DFT results

crystal, functional, DOS near EF (about ±0.2 eV) [states/eV per atom], spin polarisation in the vicinity of the Fermi level [%], maximum site-projected spin moment [μ_B], observed
cubic double perovskite barium iron molybdate, r2SCAN, 0.178, -100, 3.740, "ordered moment = 4.1 μB (for Fe, 10 K, neutron powder diffraction)"